Calculated properties

Calculations on ZnGa2SnO6 (R3) (uniaxially strained by +1% along [11-20]) with HSE06 yield a calculated min. direct gap of 3.749 eV, a strain energy of 0.732 meV atom⁻¹ and a σ_uniaxial (tensile > 0) of 2.424 GPa.

With TASK, we obtain for BeZn5Te6 (P3m1) a calculated min. direct gap of 2.748 eV.

When LaAlO3 (R-3c) is measured, the band gap is 5.6 eV (perovskite). With r2SCAN, we obtain for rhombohedral lanthanum aluminium oxide a calculated min. direct gap of 4.457 eV.

With r2SCAN, we obtain for ordered Si0.125Ge0.875 (P-4m2) (uniaxially strained by +1.5% along [001]) a calculated min. direct gap of 0.623 eV.

With LDA, we obtain for ordered Sn0.5Si2.5N4 (I-4) (in the unit cell of GeSi5N8) a calculated min. direct gap of 3.954 eV.

With HSE06, we obtain for CaLuCuS3 (Cmcm) a calculated min. direct gap of 2.517 eV.

Calculations on GaIn5P3Sb3 (Pmm2) with HSE06 yield a calculated min. direct gap of 0.387 eV.

Calculations on Cu2GaAlS4 (I-4) with WC yield a calculated min. direct gap of 1.526 eV.

Experiment gives unstrained SiO2 (P42/mnm) an optical gap of 8.75 eV (single crystal, 290 K, optical absorption threshold). With r2SCAN, we obtain for silicon(IV) oxide (SiO2) (P1) (uniaxially strained by -1% along [100]) a calculated min. direct gap of 6.526 eV.

Measurements on CH4N2O (P-421m) at ambient pressure find an optical gap of 6.18 eV (optical data). With HISS, we obtain for CH4N2O (P-421m) (at 3 gigapascals) a calculated min. direct gap of 7.639 eV and a directionally averaged hole effective mass (harmonic mean) of 3.904 m₀.

Calculations on C6H10O6 (C2) (at 6 gigapascals) with HSE06+D3 yield a calculated min. direct gap of 5.770 eV and a directionally averaged hole effective mass (harmonic mean) of 1.798 m₀.

Calculations on Ga5H9 (I4mm) with HSE06+D3 yield a calculated min. direct gap of 3.518 eV and an optical transition energy (median) of 6.521 eV.

Calculations on In2Al6Sb5As3 (P3m1) with M06-SX yield a calculated min. direct gap of 0.470 eV and an optical transition energy (median) of 4.404 eV.

Calculations on Ti2Sn2S5Se3 (P3m1) with HSE06+D3 yield a calculated min. direct gap of 0.937 eV.

Calculations on ordered CrS1.5Se0.5 (P3m1) with HSE06+D3(BJ) yield a calculated min. direct gap of 0.831 eV.

With HSE06, we obtain for CsAlS2 (R-3m) a calculated min. direct gap of 3.405 eV and a directionally averaged hole effective mass (harmonic mean) of 0.674 m₀.

As measured, unstrained NaInO2 (rhombohedral delafossite, R-3m) has a band gap of 3.9 eV (powder, diffuse reflectance spectroscopy). Calculations on sodium indate (NaInO2) (R-3m) (-2.4% [1-100] uniaxial strain, lateral dimensions fixed) with MS-B86bl yield a calculated min. direct gap of 2.379 eV.

Calculations on ordered InP0.5As0.5 (Pm) with r2SCAN+rVV10 yield a calculated min. direct gap of 0.492 eV.

With TPSSh, we obtain for ordered Rb0.8K0.2I (Immm) a calculated min. direct gap of 5.012 eV.

Calculations on Ag2Li2TiS4 (I-42m) (uniaxially strained by +2% along [001]) with HSE06 yield a calculated min. direct gap of 3.240 eV and an optical transition energy (median) of 5.953 eV.

In the lab, unstrained AgGaS2 (I-42d) shows a band gap of 2.56 eV. With r2SCANh, we obtain for chalcopyrite silver gallium disulfide (+1.6% (100) biaxial strain) a calculated min. direct gap of 2.142 eV.

Calculations on barium tetragermanate (BaGe4O9) (P321) with HSE03 yield a calculated min. direct gap of 4.937 eV.

With evGW0@r2SCAN, we obtain for SrNiSO6 (P312) a calculated min. direct gap of 3.236 eV.

Calculations on Zr27O49 (P3m1) (+0.8% (11-20) biaxial strain) with HSE12 yield a calculated min. direct gap of 1.030 eV.